Computed values

We ran PET-OMat-S (machine-learned potential) on CdZnSSe [Cm] and found that its average volume per atom is 24.8 Å^3/atom.
We ran DFT (PBEsol) on hcp Os (under biaxial strain of +2.25% in the (0001) plane, other dimensions fixed) (remark: without LO-TO splitting) and found that its top zone-centre optical mode is 208 cm⁻¹.
When Pd is calculated with DFT (PBE), the average volume per atom is 15.3 Å^3/atom. In experiments on it, the volume is 14.75 Å³/atom (diffraction).
When ordered ScTa₀.₅Nb₀.₅O₄ [#3] (under uniaxial strain of +1.2% in the [100] direction) is calculated with DFT (PBEsol), the distance from tantalum to the furthest atom in its first coordination sphere is 2.130 Å and the mean strain normal to the load axis is -0.491 %.
When a two-dimensional crystal of WSSe is calculated with RPBE (remark: doubtful), the VBM depth below vacuum is 5.78 eV.
When TiGe2TaO6 [P4/mmm] (on the lattice of AlGe2TaO6) is calculated with DFT (PBEsol), the mean density of states in a window of roughly ±0.2 eV centred on EF is 0.338 states/eV per atom.
When In₄NPAs₂ [#111] (under 2 GPa) is calculated with DFT (PBEsol), the length of lattice vector a is 5.698 Å, the c-axis length is 5.717 Å, the ρ is 5.852 g cm⁻³ and the mean NN distance is 2.352 Å.
We ran rigid-ion Morse (force field) on ordered Ca₀.₅Sr₀.₅SnO₃ [#121] and found that its average volume per atom is 12.9 Å^3/atom.
We ran DFT (PBE) on ZrVN2 [P4/mmm] (remark: doubtful: it includes the strain energy of another functional's geometry) and found that its heat of formation is -1.23 eV per atom.
When ordered Hg₀.₅Zn₀.₅Te [#115] is calculated with Stillinger-Weber (force field), the lowest zone-center optical phonon frequency (negative if imaginary) is 64.42 cm⁻¹.
We ran DFT (PBEsol) on AgAlSeS [#24] (under biaxial strain of -3% in the (001) plane, other dimensions fixed) and found that its lowest zone-center optical phonon frequency (negative if imaginary) is -32.42 cm⁻¹.
When LiBiTi2O6 [R3] (-2% biaxial strain in the (0001) plane) is calculated with r²SCAN+SOC (remark: doubtful), the directional harmonic mean hole mass ⟨1/mh*⟩⁻¹ is 2.048 mₑ.
When ordered Si₀.₆₂₅Ge₀.₃₇₅ [#215] is calculated with DFT (r2SCAN) (remark: without LO-TO splitting), the top zone-centre optical mode is 474 cm⁻¹.
We ran PET-MAD-S 1.6+D3(BJ) (machine-learned potential) on Ga₄Al₃As₇ [#160] (R3m-ordered, unlike-pair fraction 14%) and found that its heat of formation is -0.51 eV per atom.
We ran optB88-vdW on Ge₂Au₂Te₅ [#164] (remark: doubtful) and found that its mean density of states in a window of roughly ±0.2 eV centred on EF is 0.431 states/eV per atom.
We ran optB88-vdW on ordered In₀.₅Ga₁.₅BSb₃ [#156] and found that its average volume per atom is 27.5 Å^3/atom.